Formula  Symmetry  System  Theory  Remark  net spin moment [Bohr magnetons per atom]  measured
calcium cobalt germanide CaCo$_{2}$Ge$_{2}$  I4/mmm, tetragonal  in the unit cell of CaCo$_{2}$Sn$_{2}$  AM05  -  0.15  -
titanium cobalt nickel germanide TiCoNi$_{2}$Ge$_{2}$  P4mm, tetragonal  -  optB86b-vdW  -  0.31  -
VMn2GaO6  R3  -0.8% biaxial strain in the (0001) plane  PBEsol  -  1.00  -
Mg6MnO8  Fm-3m  +1% uniaxial strain along [001]  LDA+U  -  0.20  -
Mn5Fe2Ni7  P4/mmm  +3.6% biaxial strain in the (001) plane, other dimensions held  r²SCAN  -  2.28  -
iron silicide Fe$_{5}$Si  P-3m1, trigonal  -  LDA  -  1.44  -
MnFe$_{4}$Pt$_{3}$ intermetallic  Pm, monoclinic  -  HSE06  -  0.00  -
TiNiGe  P-6m2  on the lattice of TiIrGe  r²SCAN  doubtful  0.03  -
zirconium iron germanide Zr$_{4}$Fe$_{7}$Ge$_{6}$  Im-3m, cubic  +4.5% biaxial strain parallel to (001)  PBEsol  doubtful  0.34  -
MoRuCoAl  Pmmm  -  r²SCAN  -  0.45  -
sodium gold manganese telluride NaAu$_{3}$MnTe$_{4}$  P-43m, cubic  in the unit cell of NaAu$_{3}$TiTe$_{4}$  LDA  -  0.35  -
MnIr2Si  Fm-3m  -  r²SCAN  -  1.25  -
FeNi$_{4}$In$_{5}$ intermetallic  P4/mmm, tetragonal  -  r²SCAN  doubtful  0.26  -
barium lead manganese oxide Ba$_{2}$PbMnO$_{6}$  P-3m1, trigonal  collinear up-up-down state  optPBE-vdW  -  0.10  -
Ru2CoPt4Cu  P4/mmm  -  optB88-vdW  -  0.50  -
Ti$_{2}$CoPt$_{2}$CuAl$_{2}$  P-4m2, tetragonal  -  r²SCAN  not the ground state  0.26  -
Fe3CoPt4  C2/m  -  r2SCAN-L  -  1.53  -
rhombohedral double perovskite La$_{2}$MnNiO$_{6}$  -  -  HSE06  -  0.50  La2MnNiO6 (P21/c): saturation moment per atom = 0.439 μB (polycrystal, 5 K, magnetization up to 5 T)
WCo2Al  Fm-3m  on the lattice of TaCo2Al  PBEsol+SOC  -  0.48  -
magnesium molybdenum fluoride MgMoF$_{6}$  P-31c, trigonal  ε$_{biax}$ = +1.6% in the (0001) plane, all other strains zero  PBEsol  -  0.25  -
niobium molybdenum chromium nitride NbMo$_{2}$CrN$_{2}$  P4mm, tetragonal  +1% biaxial strain parallel to (001)  PBEsol  -  0.31  -
Fe$_{2}$S$_{3}$N  C2/m, monoclinic  C2/m ordering, 0% unlike pairs  PBEsol  -  0.17  -
Ta$_{5}$VCo$_{10}$ intermetallic  Immm, orthorhombic  ε$_{biax}$ = +3% in the (001) plane, all other strains zero  r²SCAN  doubtful: it relaxed to a cell whose proportions differ from the given one's by over 8%  0.59  -
hafnium vanadium nitride HfV$_{2}$N  Cmmm, orthorhombic  in the unit cell of HfTi$_{2}$N  PBEsol  -  0.14  -